How well do first-principles methods describe Si2C3H6Cl4 (P-1)?

### Volume
| source | value | notes |
|---|---|---|
| r2SCAN+rVV10 | 15.35 Å³/atom | calculated |
| expt. | 15.90 Å³/atom | 293 K, diffraction |